Computed values

We ran r2SCAN+rVV10 on AuAgBaGeS4 [#5] and found that its elastic stiffness C46 is -4.0 GPa.
When NdB4 [P4/mbm] is calculated with r²SCAN, the atomic volume is 10.8 Å³ per atom. When NdB4 (P4/mbm) is measured, the volume is 10.56 Å³/atom (diffraction).
We ran r2SCAN+rVV10 on GeSe2 (germanium diselenide) [#72] and found that its ∂E_g/∂p is -242 meV/GPa, its computed ∂E_g/∂(ln V) is 2.94 eV, its computed hydrostatic deformation potential of the lowest direct gap (dE/d ln V) is 1.74 eV and its hydrostatic bulk modulus is 12.1 GPa.
When Al2Ag2CuCa [#65] is calculated with r²SCAN, the unscreened intraband plasma energy is 5.33 eV, the minimum unscreened plasma energy over polarizations is 4.18 eV, the lowest plasmon energy ħω_pl is 12.06 eV, the quasi-static Q_LSPR (−ε_1/ε_2) at 633 nm is 0.53, the absorptance averaged over the solar spectrum in the opaque limit is 33 % and the fraction of daylight transmitted by a 10-nm-thick film is 32 %.
When Ga2CoTeO8 [#65] is calculated with r2SCAN+U, the site-averaged Co spin moment (incl. induced contributions) is 1 Bohr magnetons.
When TaV2AuN [P4/mmm] is calculated with r²SCAN, the plasma frequency is 3.14 eV, the Fermi-surface rms average of v_F is 3.13 ×10⁵ m/s, the ρ·λ is 16.7 ×10⁻¹⁶ Ω m², the smallest intraband plasma frequency is 2.73 eV, the largest principal plasma frequency is 3.33 eV and the best-axis ρλ is 15.1 ×10⁻¹⁶ Ω m².
When ZnNi2Y3 [#123] is calculated with r²SCAN, the Y 4d PDOS at E_F (states/eV/Y atom) is 0.65, the Ni 3d PDOS at E_F (states/eV/Ni atom) is 0.54 and the Zn 3d PDOS at E_F (states/eV/Zn atom) is 0.012.
When VMoRu2 [P4/mmm] is calculated with r²SCAN, the bulk elastic modulus is 280 GPa.
When Ga6CuCa [#123] is calculated with r²SCAN, the E_f is -0.31 eV per atom.
When FeBr2·4H2O [#14] is calculated with r2SCAN+U+rVV10, the N_V (300 K) is 4.5e+20 cm^-3, the energy offset ΔE to the next same-spin valence band is 0.00 eV and the absolute VBM↑–VBM↓ separation is 0.81 eV.
We ran r²SCAN on GaPtO2 [#166] and found that its N(E_F) with SOC is 0.11 per eV per atom.
We ran r2SCAN+rVV10 shifted to the HSE06 gap on C3H14N2O11S2U [#13] and found that its b-axis refractive index at 589 nm is 1.63, its principal refractive index at 589 nm (axis inclined 21° to c) is 1.65 and its 589 nm refractive index along an indicatrix axis inclined at 31° to a is 1.69.
We ran r2SCAN+rVV10 on YPb2LiSe4 [#10] and found that its electron effective mass m_n* (density of states) is 0.92 m_e, its effective density of states in the conduction band at 300 K is 2.2e+19 cm^-3, its E_CB2 − E_CB1 is 0.19 eV, its hole effective mass m_p* is 0.32 m_e, its valence band DOS mass is 0.30 m_e and its N_V (300 K) is 4.1e+18 cm^-3.
When BaGeSe2 [#15] is calculated with r2SCAN+rVV10, the E_f is -1.25 eV per atom.
We ran r²SCAN on SnGaRh2 [#123] and found that its principal EFG component V_zz at the Sn site is -11.0 ×10²¹ V/m² and its η of the EFG at Sn is 0.00.
We ran r2SCAN+rVV10 on Rb3Tl2NpSe6 [C2/m] and found that its E_f is -1.06 eV per atom.